At the HSE level, Ge2TeSe in R3m shows a calculated minimum direct energy gap of 0.90 eV and a bandgap calculated with spin–orbit coupling (SOC) of 0.64 eV.

At the HSE level, F$_2$O$_3$Si$_2$ in Fdd2 shows a calculated minimum direct energy gap of 7.88 eV.

At the HSE level, Cu$_3$PS$_4$ in Pmn2$_1$ shows a calculated minimum direct energy gap of 2.37 eV.

According to GGA-PBE, Cs2HfTe3 in C2/c (no spin) has a calculated minimum direct energy gap of 1.09 eV.

According to GGA-PBE, BiVO4 in Cmc21 has a calculated minimum direct energy gap of 2.13 eV.

According to r2SCAN+rVV10, O$_4$TaV in P2$_1$2$_1$2 has a calculated minimum direct energy gap of 0.26 eV.

According to HSE, Ba$_2$FO$_3$Sc in I4mm has a calculated minimum direct energy gap of 5.25 eV.

According to HSE, CuITe in P4$_1$ has a calculated minimum direct energy gap of 1.45 eV. As measured, CuITe (I41/amd) has an optical gap of 1.4 eV (single crystal, 298 K, spectral reflectance).

According to HSE, GeH$_6$Rb$_2$ in Fm-3m has a calculated minimum direct energy gap of 2.61 eV.

At the HSE level, BBeLiN$_2$ in P3m1 shows a calculated minimum direct energy gap of 7.27 eV.

According to r²SCAN, RbLiCd3S4 in P3m1 has a calculated minimum direct energy gap of 1.84 eV.

According to HSE, O$_2$Th in P4/nmm has a calculated minimum direct energy gap of 3.69 eV, a density of 10.60 g/cm³ and an E$_{hull}$ (compound itself excluded from the hull) of 234 meV/atom. Measurements on O2Th (Fm-3m) find a density of 9.86 g/cm³ (theoretical density). Measurements on O2Th (fluorite (cubic), Fm-3m) find a band gap of 5.4 eV (single crystal, spectroscopic ellipsometry).

At the HSE level, Ba(OH)$_2$·H$_2$O in Pm shows a calculated minimum direct energy gap of 6.81 eV.

At the HSE level, Cs$_2$F$_6$Si in Fm-3m shows a calculated minimum direct energy gap of 9.54 eV.

According to HSE, BeGe$_2$S$_6$Sr in P1 has a calculated minimum direct energy gap of 3.67 eV.

According to HSE, W3Se2Br12 in C2/m has a calculated minimum direct energy gap of 1.11 eV.

According to r2SCAN+rVV10, K2CuPdCl6 in P21 has a calculated minimum direct energy gap of 0.48 eV.

At the r2SCANh level, Mg$_2$MoO$_6$Zn in R3 shows a calculated minimum direct energy gap of 3.47 eV, a density of 4.89 g/cm³ and an E$_{hull}$ (compound itself excluded from the hull) of 75 meV/atom.

At the HSE level, Mg$_2$P$_2$Pb in P-3m1 shows a calculated minimum direct energy gap of 1.20 eV.

According to r²SCAN, Ac$_2$Cu$_2$O$_5$ in Pmmm has a calculated minimum direct energy gap of 0.74 eV.

According to HSE, Cs$_3$F$_5$Sn in Pm has a calculated minimum direct energy gap of 4.84 eV.

At the r2SCAN+rVV10 level, Cl$_3$Cu$_2$Rb in Cmcm shows a calculated minimum direct energy gap of 2.28 eV.

At the r2SCANh level, Cu3Al2Te4I in I-4m2 shows a calculated minimum direct energy gap of 1.73 eV, a density of 5.34 g/cm³ and an E$_{hull}$ (compound itself excluded from the hull) of 17 meV/atom.

At the HSE level, rhombohedral AgBiSe2 in R-3m shows a calculated minimum direct energy gap of 1.39 eV.